crystal, symmetry, system, measured, functional, cell volume per atom [Å³ per atom]
wurtzite ZnO, P63mc, at 12 GPa, ZnO (P63mc) at ambient pressure: volume = 11.80 Å³/atom (diffraction), DFT (LDA), 10.7